## hexagonal NaLuO2 (P63/mmc), uniaxial ε_[1-100] = +2%, ε_⊥ = 0
B1WC results
calculated minimum direct band gap: 4.867 eV

## tetragonal MgZnO2 (I41/amd), -0.75% isotropic strain within the (001) plane
HSE06 results
calculated minimum direct band gap: 4.848 eV
experimental value: MgZnO2 (alloy, P63mc): band gap = 4.5 eV (film)